DFT results

GaBa₄O [Pmn2₁] by LDA -> D(E) averaged from about 0.4 eV below to about 0.4 eV above EF 0.967 states/eV per atom
copper(III) fluoride (CuF₃) [P6₃22] by r2SCAN -> a 4.692 angstrom, cell parameter along the c axis 4.453 angstrom
WNb₂TaP₄ [Pmm2], neutral N at an interstitial site, 32-atom cell, chemical potentials of the pure elements by AM05 (remark: doubtful: it includes the strain energy of another functional's geometry) -> defect formation energy 1.0 eV
ordered Rb₀.₅K₂.₅As(112̄0) slab [P3m1], 5.8 Å thick film by PBEsol (remark: doubtful: the gap is so narrow that the bands may be crossed or inverted) -> calculated band gap 0.1 eV
SnHgSe2 [R3m], sheet, 1 layer by r²SCAN+D3(BJ) (remark: doubtful) -> ionization energy 4.9 eV
CrTi₂N₃ [P3̄m1] by r2SCAN -> a 2.992 angstrom, cell parameter along the c axis 14.36 angstrom
AlCuF₆(112̄0) slab [R3̄], 7.3 Å thick film by HSE06 -> maximum site-projected spin moment 1.267 Bohr magnetons
perovskite cadmium metastannate, substitutional Se impurity at the O site (3-fold site), doped with 8.33% selenium by PBE0 -> calculated max. energy gap near EF 2.154 eV, calculated HOMO-LUMO gap 2.154 eV; vs lab value: undoped CdSnO3 (Pnma): optical gap = 3.0 eV (at an unstated temperature)